When NbWRe (No. 67) (superlattice period 2 + 2) is calculated with LDA, the electronic density of states near the Fermi level (within about 0.4 eV) is 0.618 states/eV per atom. We ran PET-OMAD-S (machine-learned potential) on Ti2MoWSe2S2 (P3m1) (2 + 2 superlattice) and found that its formation enthalpy is -0.76 eV atom⁻¹. When ordered HfSTe<sub>0.5</sub>Se<sub>0.5</sub> (No. 156) (superlattice period 1 + 1) is calculated with PBE+D3(BJ), the bulk modulus K is 35 GPa. We ran HSE06@PBE on Cs<sub>2</sub>SnBr<sub>3</sub>Cl<sub>3</sub> (No. 160) (superlattice period 1 + 1) and found that its calculated electronic band gap is 3.00 eV. When alpha-MgSO<sub>4</sub> is calculated with TPSS, the calculated electronic band gap is 5.75 eV. When AgLi<sub>2</sub>Sb (No. 225) is calculated with r2SCAN+D3(BJ) (remark: doubtful: the cell's symmetry or starting geometry may have kept it from a lower structure), the electronic density of states near the Fermi level (within about 0.4 eV) is 0.209 states/eV per atom. We ran PW91 on a two-dimensional structure of SnBiSbTe<sub>4</sub> (parallel bilayer, Te-on-Bi stacking) and found that its calculated electronic band gap is 0.59 eV. We ran r²SCAN on ordered Hf<sub>0.25</sub>Zr<sub>0.25</sub>Ti<sub>0.5</sub>Si (No. 6) (superlattice period 1 + 1) and found that its volume is 16.1 Å³ per atom. When ordered Mg<sub>0.5</sub>Zn<sub>0.5</sub>SnO<sub>3</sub> (No. 6) (superlattice period 1 + 1) is calculated with SevenNet-0+D3(BJ) (machine-learned potential), the volume is 12.0 Å³ per atom. We ran HSE06 on a two-dimensional structure of ordered AlSe<sub>0.5</sub>S<sub>0.5</sub> (parallel bilayer, Se-on-Al stacking) and found that its calculated direct band gap is 3.366 eV. When NbSSe (No. 187) is calculated with LDA (remark: doubtful), the electronic density of states near the Fermi level (within about 0.4 eV) is 0.692 states/eV per atom. When ordered PbHf<sub>0.5</sub>Zr<sub>0.5</sub>O<sub>3</sub> (No. 99) (superlattice period 2 + 2) is calculated with SevenNet-l3i5 (machine-learned potential), the volume is 14.9 Å³ per atom. We ran TPSS on Rh (No. 225) and found that its electronic density of states near the Fermi level (within about 0.4 eV) is 1.365 states/eV per atom, its direction-averaged Drude plasma frequency is 10.09 eV and its product of resistivity and electron mean free path, averaged over directions is 3.234 10⁻¹⁶ Ω m². In experiments on it, the plasma energy is 4.16 eV (from infrared Drude fit, optical). In experiments on Rh (Fm-3m), the product of resistivity and mean free path is 4.5 10⁻¹⁶ Ω m² (film, by Fuchs' model, Fuchs-Sondheimer fit of resistivity against thickness). We ran LDA on Ti2Pt2SiGe (P-4m2) (1 + 1 superlattice) and found that its volume is 16.7 Å³ per atom. We ran PBE+D3 on a two-dimensional structure of InS (remark: doubtful: it includes the strain energy of another functional's geometry) and found that its formation enthalpy is -0.56 eV atom⁻¹. We ran WC on Li2Ag4SnGe (P4/mmm) (1 + 1 superlattice) and found that its electronic density of states near the Fermi level (within about 0.4 eV) is 0.230 states/eV per atom.